Computed values

Al$_4$GaInSb$_6$ (P1), neutral missing Sb atom (site 5 of 6), 24-atom cell, from the pure elements by vdW-DF-cx (remark: doubtful: it includes the strain energy of another functional's geometry) -> ΔE$_f$ 2.63 eV
Sn$_2$AsTe (R$\bar{3}$m), (11$\bar{2}$0) surface, 8.4 Å film by MACE-MPA-0 (machine-learned potential) -> γ$_{surf}$ 0.23 J m-2
Au2Ag2SnBi (I4mm), (100) surface, 8.3 Å film by GGA-PBEsol -> density of electronic states g(E) within roughly 0.2 eV on either side of the Fermi level 0.439 states/eV per atom
ordered Rb$_{0.5}$K$_{1.5}$NaBi (P3m1), neutral missing K atom (next to 4 Bi, 1 K, 3 Na and 3 Rb), 32-atom cell, from the pure elements by r²SCAN-L (remark: doubtful: it includes the strain energy of another functional's geometry) -> ΔE$_f$ 1.03 eV
Pd6ZnIn5 (C2/m), (010) surface, 13.7 Å film by GGA-PBEsol -> work function 4.56 eV
MoNbSe$_4$ (C2/m) by LDA (remark: doubtful: it includes the strain energy of another functional's geometry) -> enthalpy of formation -0.78 eV/atom
Tl2Hg3Se4 (C2/c), As substituting for Se (site 1 of 2), 1 in 16 by r²SCAN -> lattice parameter a 12.24 Å, lattice parameter b 6.976 Å, cell length c 13.59 Å, avg. dopant–NN distance (2 neighbors) 2.544 Å, per-atom volume change ΔV/V$_0$ -0.792 %
Au10Zn2Bi (P-1) by mBEEF -> density of electronic states g(E) within roughly 0.4 eV on either side of the Fermi level 0.330 states/eV per atom
AlCo$_5$MoTa (Amm2) by AM05 -> density of electronic states g(E) within roughly 0.4 eV on either side of the Fermi level 0.871 states/eV per atom
InAu$_6$Cr (P4/mmm), neutral antisite Cr on the In sublattice, 32-atom cell by r²SCAN+rVV10 (remark: not the ground state) -> density of electronic states g(E) within roughly 0.4 eV on either side of the Fermi level 0.359 states/eV per atom, near-E$_F$ spin polarization 2.76 %, M$_{tot}$ per cell 21.62 μB, largest local magnetic moment (spin contribution) 4.037 μB
SnCu$_2$Cl$_6$, neutral missing Sn atom in a sheet, 36-atom cell, from the pure elements by vdW-DF2 (remark: doubtful: it includes the strain energy of another functional's geometry) -> ΔE$_f$ 3.00 eV
CaBe2Ge2-type Pd$_2$SrSb$_2$, (100) surface, 9.3 Å film by optB88-vdW -> work function 4.01 eV
Ge$_2$SnTe$_4$ (C2/m), (110) surface, 7.7 Å film by r²SCAN+SOC -> work function 4.69 eV
Rh$_7$Ir$_2$ (P$\bar{3}$1m) by LDA -> density of electronic states g(E) within roughly 0.2 eV on either side of the Fermi level 1.234 states/eV per atom
CuIr$_4$ (I4/m), (101) surface, 9.6 Å film by r²SCAN+SOC -> calculated E$_g$ 0.00 eV
IrO3 (R-3c), (11-20) surface, 4.8 Å film by GGA-PBEsol -> work function 6.86 eV
SnPbS$_2$ (P2$_1$/c) by evGW0@PBEsol -> calculated E$_g$ 1.24 eV; vs experiment: SnPbS2 (Pnma): optical gap 1.05 eV
aluminum oxide (C2/c), (110) surface, 9.3 Å film by HSE -> calculated E$_g$ 5.52 eV; vs experiment: bulk Al2O3 (R-3c): band gap 8.8 eV
ordered In$_{0.4}$Ga$_{0.4}$Al$_{0.2}$As (I$\bar{4}$m2), (100) surface, 8.2 Å film by r²SCAN -> calculated minimum direct energy gap 1.367 eV
ordered Cs$_{0.2}$Rb$_{0.8}$Br (I4/mmm), (001) surface, 17.3 Å film by r²SCAN -> E$_{vac}$ − E$_{VBM}$ 6.05 eV
ordered ScSbSe$_{0.5}$S$_{2.5}$ (Pm) by RS-DDH+SOC -> calculated E$_g$ 1.40 eV
Ag$_7$PtPd (P$\bar{6}$) by PET-OMAD-S (machine-learned potential) -> V/N 16.3 Å^3/atom
CaMgLa2 (P4mm) by r²SCAN -> enthalpy of formation -0.02 eV/atom
CoUGe (Pnma), (010) surface, 8.7 Å film by r²SCAN (remark: doubtful: it includes the strain energy of another functional's geometry) -> γ$_{surf}$ 1.49 J m-2
PtIr, (001)-cut slab, about 8 Å thick, with Ni for the outermost Ir by HISS -> work function 5.18 eV
Mg5In2Ga (I4/mmm), (100) surface, 11.1 Å film by r²SCAN+SOC (remark: doubtful: it includes the strain energy of another functional's geometry) -> γ$_{surf}$ 0.69 J m-2
ordered Cd$_{0.5}$Hg$_{0.5}$Te (Pnma), (001) surface, 12.0 Å film by GGA-PBEsol -> γ$_{surf}$ 0.28 J m-2
WLiRbO$_4$ (I$\bar{4}$), (100) surface, 8.6 Å film by SG4 -> E$_{vac}$ − E$_{VBM}$ 6.70 eV
V$_5$Ti (C2/m) by r²SCAN+rVV10 -> density of electronic states g(E) within roughly 0.2 eV on either side of the Fermi level 1.649 states/eV per atom
Li$_3$BrI$_2$ (Imm2), (100) surface, 10.9 Å film by HSE -> γ$_{surf}$ 0.13 J m-2
ordered Ga$_{0.25}$Al$_{0.75}$Sb (Pm), Si substituting for Ga, 1 in 4 by r²SCAN+rVV10+SOC -> calculated largest spacing between adjacent energy levels near the Fermi level 0.482 eV, calculated energy gap between occupied and unoccupied states 0.000 eV
AlCuRh$_2$ (Fm$\bar{3}$m), Mn substituting for Cu, 1 in 8 by HSE -> density of electronic states g(E) within roughly 0.4 eV on either side of the Fermi level 0.459 states/eV per atom, near-E$_F$ spin polarization -0.75 %, M$_{tot}$ per cell 5.281 μB, largest local magnetic moment (spin contribution) 4.175 μB